Rb2ZrCl4Br2 (space group I4/mmm), on the lattice of Rb2TiCl4Br2 by RS-DDH → calculated bandgap 5.48 eV; vs experimental value: unstrained Rb2ZrCl4Br2 (alloy, Fm-3m): optical gap 3.78 eV (optical band gap)
Ti3TaIn2 (space group P4/mmm), P = 10 GPa by hybrid DFT (HSE06) → calculated bandgap 0.00 eV